Computed values

AsBaGaRh2 (I4mm, No. 107)
functional: r²SCAN+D3(BJ)-ATM+SOC
mean atomic volume: 21.0 A^3/atom

SnPbGe2Si8 (P1), -1.2% biaxial strain in the (010) plane
functional: DFT-LDA
mean atomic volume: 21.6 A^3/atom

S3Se5W4 (P3m1, No. 156), +2.4% equibiaxial strain in (0001)
functional: GFN1-xTB (tight binding)
mean atomic volume: 18.8 A^3/atom

MgIn2Se3S (P1)
functional: DFT (r2SCAN)
mean atomic volume: 28.0 A^3/atom

RbKHgP (P63mc)
functional: PET-OMat-S (machine-learned potential)
mean atomic volume: 32.8 A^3/atom

In2Bi2Se5 (P-3m1)
functional: HSE06+D3(BJ)
mean atomic volume: 25.7 A^3/atom

Cu2GeTe4Zn (I-4, No. 82), +2% uniaxial strain parallel to [100]
functional: r²SCAN+D3(BJ)-ATM
mean atomic volume: 26.9 A^3/atom

HfInTi2 (Pmmm, No. 47)
functional: DFT (PBEsol)
mean atomic volume: 18.7 A^3/atom

Ag2LiNbSSe3 (Cm, No. 8)
functional: vdW-DF3-opt1
mean atomic volume: 27.5 A^3/atom

TaCu5 (Cmmm)
functional: DFT (PBEsol)
mean atomic volume: 12.6 A^3/atom

CN2Ti4 (I4/mmm, No. 139)
functional: SG4
mean atomic volume: 10.8 A^3/atom

YFe2GeSi (I4mm), +1.5% biaxial strain in the (001) plane
functional: HISS
remark: doubtful: the cell isn't fully relaxed
mean atomic volume: 17.5 A^3/atom

P3Se2TeY6 (C2/m, No. 12)
functional: DFT (PBEsol)
mean atomic volume: 23.4 A^3/atom

AuSiAs (R3m), +1.5% uniaxial strain along [11-20]
functional: optB88-vdW
mean atomic volume: 23.6 A^3/atom

AlCu3 (I4/mmm, No. 139)
functional: WC
mean atomic volume: 11.9 A^3/atom

Na2MgSiS4 (I-42m)
functional: MACE-MPA-0 (machine-learned potential)
mean atomic volume: 20.7 A^3/atom

Rh2CdHg3 (Cmmm)
functional: hybrid DFT (HSE06)
mean atomic volume: 17.9 A^3/atom

GePb2Te3 (P-3m1, No. 164)
functional: optB88-vdW
mean atomic volume: 34.0 A^3/atom

NbW4MoC6 (P-6m2)
functional: DFT (r2SCAN)
mean atomic volume: 10.6 A^3/atom

AgSn4 (I4/mmm, No. 139)
functional: vdW-DF-cx
mean atomic volume: 24.6 A^3/atom

Cd2MgPbSe6Zn2 (Cm, No. 8)
functional: DFT (PBEsol)
mean atomic volume: 26.0 A^3/atom

HgTlAlSeTe3 (P1)
functional: DFT-LDA
mean atomic volume: 30.8 A^3/atom

Ge2SiSn3 (P3m1, No. 156)
functional: DFT (PBEsol)
mean atomic volume: 28.0 A^3/atom

AgPdSc (Fmm2, No. 42)
functional: r²SCAN-L
mean atomic volume: 17.9 A^3/atom

Al3Co2Pd (P4/mmm, No. 123)
functional: DFT (PBEsol)
mean atomic volume: 12.2 A^3/atom

TeZn, +2.25% equibiaxial strain in (111)
functional: DFT-LDA
mean atomic volume: 27.5 A^3/atom
experiment: unstrained TeZn (F-43m): volume = 28.22 Å³/atom (diffraction)

NbSbSi (P4/nmm, No. 129)
functional: optB88-vdW
mean atomic volume: 19.0 A^3/atom

VPd2Pt (P4/mmm), -1.6% biaxial strain in the (100) plane
functional: DFT (PBEsol)
mean atomic volume: 14.0 A^3/atom

TaSbAs (P1)
functional: DFT (PBEsol)
mean atomic volume: 19.9 A^3/atom

Ba2PdRh (R3m, No. 160), +0.75% uniaxial strain parallel to [1-100]
functional: DFT (PBEsol)
mean atomic volume: 35.8 A^3/atom

CdO (Pm-3m)
functional: revTPSS
mean atomic volume: 12.2 A^3/atom
experiment: CdO (Fm-3m): volume = 12.95 Å³/atom (diffraction)

CsLiS2 (Imm2, No. 44)
functional: GAM
mean atomic volume: 37.9 A^3/atom